RPBE predicts that a slab cut parallel to the (101̄0) plane of MnPdGe (approximately 10 Å thick, with Pt on the outermost Pd sites) has an electronic DOS in a window of about ±0.2 eV centered on the Fermi energy of 0.451 states/eV per atom, a spin polarization P close to the Fermi level of -29.20 % and a maximum local spin moment of 3.622 μB.

HSE06@PBE gives a slab cut parallel to the (110) plane of mercury telluride (approximately 7 Å thick, with S on the outermost Te sites) a calculated Eg of 0.7 eV.

PBEsol gives the (001) surface plane of HfTi₂V₂N₅ [Immm] (slab thickness = 7.5 Å) an electronic DOS in a window of about ±0.2 eV centered on the Fermi energy of 0.664 states/eV per atom.

PBE gives a (001) film of GeO2 (about 7 Å thick, with Si for the outermost Ge) an average nearest-neighbor distance of 1.767 Å, a geometric thickness (center to center of the outermost atoms) of 6.032 Å and a substituent–host NN distance in the slab of 1.672 Å.

HSE06@PBE predicts that potassium hexachloropalladate(IV) [Fm3̄m] has a calculated Eg of 2.3 eV.

PBEsol gives the (11-20) surface of MgZnO2 [P3m1] (9.8 Å film) an average nearest-neighbor distance of 1.926 Å, a film thickness (nucleus to nucleus) of 8.206 Å and a minimum nearest-neighbour distance of 1.863 Å.

HSE06@PBE predicts that the (010) surface plane of Ge₂N₂O [Cmc2₁] (slab thickness = 5.8 Å) has an ionisation energy of 7.3 eV.

LDA predicts that Ti2AgZn [P4/mmm] has a calculated Eg of 0.0 eV.

PBEsol predicts that aluminum arsenide has a cell length a of 5.680 Å, a mass density of 3.695 g/cm³, an average nearest-neighbor distance of 2.459 Å and a mean separation ⟨d⟩ between arsenic and its 4 closest neighbors of 2.459 Å. Experimentally, it has a = 5.662 Å (cubic) and a density of 3.76 g/cm³ (cubic, 300 K).

PBEsol gives the (112̄0) surface plane of delta-tungsten mononitride (slab thickness = 4.3 Å) an average nearest-neighbor distance of 2.092 Å, a film thickness (nucleus to nucleus) of 2.679 Å and a minimum nearest-neighbour distance of 2.067 Å.

SevenNet-l3i5 (machine-learned potential) gives Ga₅AlN₆ [Cm] a Debye temperature ΘD from the average sound velocity of 616.3 K.

EAM (force field) predicts that the (0001) surface of CoNi3 [P63/mmc] (4.0 Å film) has a surface formation energy of 2.4 J/m2.

PBEsol predicts that a Bᵢ× center in Hf₂Ta₃NbN₆ [P6̄m2] (supercell size: 48 atoms) has a max. displacement of host atoms of 1.546 Å.

PBEsol predicts that alpha-tantalum hemicarbide [P3̄m1] (-1.5% biaxial strain in the (0001) plane) has a cell length a of 3.051 Å and a unit cell dimension c of 4.967 Å. In the lab, unstrained Ta2C (hcp, P-3m1) shows a = 3.105, c = 4.944 Å.

r²SCAN gives a neutral W-on-Ta antisite in TaWMoP3 [P3m1] (24-atom cell) an average nearest-neighbor outward relaxation at the defect site of -0.028 Å and a max. displacement of host atoms of 0.030 Å.

PBEsol gives the (110) surface plane of Mn₂CoPd [P4/mmm] (slab thickness = 8.3 Å) a surface formation energy of 2.2 J/m2.

r²SCAN gives the (110) surface plane of molybdenum (slab thickness = 15.7 Å) a WF of 4.6 eV. Measurements on it find a work function of 4.95 eV ((110) face).

AM05 gives SrAg2As2 [I4/mmm] an electronic DOS in a window of about ±0.4 eV centered on the Fermi energy of 0.347 states/eV per atom.

PBEsol predicts that the (110) surface plane of gallium arsenide (slab thickness = 6.0 Å) has an ionisation energy of 5.0 eV. Experiment gives it an ionisation energy of 5.5 eV (zinc blende, single crystal, (110) face, cleaved in UHV).

PBE gives the (110) surface plane of Fe₂Co₂PtNi [P4/mmm] (slab thickness = 6.1 Å) a surface formation energy of 2.0 J/m2.

PBEsol gives InAl₃GaSb₅ [Pm] an enthalpy of formation of -0.1 eV/atom.

PET-MAD-S 1.6+D3(BJ) (machine-learned potential) predicts that a free-standing 2D crystal of ScInSe₃ [P3m1] (3 ML) has a cleavage energy Ecl of 0.4 J/m2.

PBEsol gives Zn₃SeTe₂ [Imm2] a calculated direct gap Eg,dir of 1.027 eV.

PBEsol gives SnSi₂Ge₃ [Imm2] a V/N of 24 A^3/atom.

PBEsol predicts that the (112̄0) surface plane of TiNbCN [P3m1] (slab thickness = 7.4 Å) has an electronic DOS in a window of about ±0.2 eV centered on the Fermi energy of 0.615 states/eV per atom.

PBEsol gives the (112̄0) surface plane of L11 NiCu (slab thickness = 6.2 Å) an electronic DOS in a window of about ±0.2 eV centered on the Fermi energy of 1.233 states/eV per atom.

PBE predicts that a V_Pt× center in half-Heusler yttrium platinum antimonide (supercell size: 48 atoms) has an average nearest-neighbor outward relaxation at the defect site of -0.072 Å and a max. displacement of host atoms of 0.172 Å.

WC gives Pd₃Pt₂NiSi₂Ge [Pm] an electronic DOS in a window of about ±0.4 eV centered on the Fermi energy of 0.254 states/eV per atom.

PBEsol gives a (110) film of Fe (about 14 Å thick, with Cu for the outermost Fe) an electronic DOS in a window of about ±0.2 eV centered on the Fermi energy of 0.993 states/eV per atom, a spin polarization P close to the Fermi level of 5.14 % and a maximum local spin moment of 2.318 μB.

LDA predicts that the (100) surface plane of HfZrC [Pmn2₁] (slab thickness = 10.0 Å) has an average nearest-neighbor distance of 2.186 Å, a film thickness (nucleus to nucleus) of 8.197 Å and a minimum nearest-neighbour distance of 2.104 Å.

r²SCAN gives a V_Au× center in L12 PtAu₃ (supercell size: 32 atoms) an electronic DOS in a window of about ±0.4 eV centered on the Fermi energy of 0.446 states/eV per atom.

PBEsol gives the (001) surface plane of MnP-type nickel germanide (slab thickness = 11.5 Å) an electronic DOS in a window of about ±0.2 eV centered on the Fermi energy of 0.457 states/eV per atom.